First-principles data

Compound, Symmetry, Case, Functional, Result, measured
body-centered cubic Nb, -, biaxially strained by +1% in the (001) plane, PBEsol, density ρ 8.743 g/cm3; avg. NN distance rNN 2.841 Å; distance from niobium to the closest atom in its first coordination shell 2.841 Å; d_max from Nb to its first coordination shell 2.841 Å; strain perpendicular to the (001) plane -1.103 %, "unstrained Nb (bc cubic, Im-3m): density = 8.57 g/cm³ (293 K)"
tetragonal SrMgTe₂, P4/mmm, -, r²SCAN, density ρ 4.653 g/cm3; avg. NN distance rNN 3.199 Å; lattice constant a 4.523 Å; length of lattice vector c 6.403 Å; average distance from the Te site to its 6 nearest neighbors 3.200 Å, -
cubic RbTe₂O₆, Fd3̄m, -, PBE, density ρ 4.968 g/cm3; avg. NN distance rNN 2.136 Å; lattice constant a 10.53 Å; average distance from the Rb site to its 6 nearest neighbors 3.213 Å, -
tetragonal PtRh₄Al₅, P4/m, -, PBEsol, density ρ 9.203 g/cm3; avg. NN distance rNN 2.585 Å; lattice constant a 6.506 Å; length of lattice vector c 3.162 Å; average distance from the Pt site to its 8 nearest neighbors 2.629 Å, -
monoclinic SnCO₄, C2/m, -, PBEsol, density ρ 4.074 g/cm3; avg. NN distance rNN 1.516 Å; lattice constant a 9.863 Å; b 5.305 Å; length of lattice vector c 6.805 Å; β (conventional cell) 117.0 °, -
SnSi2, P6/mmm, -, PBEsol, density ρ 4.964 g/cm3; avg. NN distance rNN 2.639 Å; lattice constant a 4.178 Å; length of lattice vector c 3.870 Å; minimum nearest-neighbour distance for Sn 3.092 Å, -
fergusonite YNbO₄, -, -, PBEsol, density ρ 5.637 g/cm3; avg. NN distance rNN 1.952 Å; lattice constant a 6.993 Å; b 10.90 Å; length of lattice vector c 5.055 Å; β (conventional cell) 131.3 °, "density = 5.57 g/cm³ (β-fergusonite, calculated from cell), a = 7.645, b = 10.999, c = 5.317 Å (structure refinement by Weitzel & Schröcke, on the paper's own axes)"
rhombohedral HfGeO₄, R3̄m, -, r²SCAN, density ρ 3.477 g/cm3; avg. NN distance rNN 1.779 Å; lattice constant a 5.988 Å; length of lattice vector c 29.09 Å; average distance from the Hf site to its 4 nearest neighbors 1.925 Å, -
NbTaSi4, F222, -, LDA, density ρ 7.548 g/cm3; avg. NN distance rNN 2.530 Å; lattice constant a 4.739 Å; b 8.332 Å; length of lattice vector c 8.608 Å; average distance from the Nb site to its 14 nearest neighbors 2.840 Å, -
rhombohedral PbSnCO, R3m, -, rev-vdW-DF2, density ρ 7.660 g/cm3; avg. NN distance rNN 2.228 Å; lattice constant a 3.667 Å; length of lattice vector c 19.77 Å; average distance from the O site to its 4 nearest neighbors 2.333 Å, -
trigonal Ti₂SSe₂Te, P3m1, -, PBE+D3(BJ), density ρ 5.334 g/cm3; avg. NN distance rNN 2.546 Å; lattice constant a 3.434 Å; length of lattice vector c 12.60 Å; average distance from the Ti site to its 6 nearest neighbors 2.584 Å, -
Ta2ZrMoC2, P3m1, -, r²SCAN, density ρ 11.22 g/cm3; avg. NN distance rNN 2.192 Å; lattice constant a 3.136 Å; length of lattice vector c 9.959 Å; average distance from the Zr site to its 3 nearest neighbors 2.283 Å, -
WMoTe4, P-6m2, -, rVV10, density ρ 8.220 g/cm3; avg. NN distance rNN 2.767 Å; lattice constant a 3.597 Å; length of lattice vector c 14.24 Å; average distance from the Te site to its 3 nearest neighbors 2.767 Å, -
bcc Ag, -, -, PBE, density ρ 9.950 g/cm3; avg. NN distance rNN 2.860 Å; lattice constant a 3.302 Å; average distance from the Ag site to its 8 nearest neighbors 2.860 Å, "Ag (phase not stated): density = 10.5 g/cm³ (293 K, cubic)"
rhombohedral ordered In₀.₅Ga₀.₅S, R3m, -, PBE+D3(BJ), density ρ 4.367 g/cm3; avg. NN distance rNN 2.442 Å; lattice constant a 3.723 Å; length of lattice vector c 23.63 Å; average distance from the S site to its 3 nearest neighbors 2.442 Å, -
orthorhombic CsNaCd₈Sb₆, Pmmm, -, PBE, density ρ 5.785 g/cm3; avg. NN distance rNN 3.058 Å; lattice constant a 4.769 Å; b 9.534 Å; length of lattice vector c 11.27 Å; Sb-site bond distance averaged over the first neighbor shell 2.986 Å, -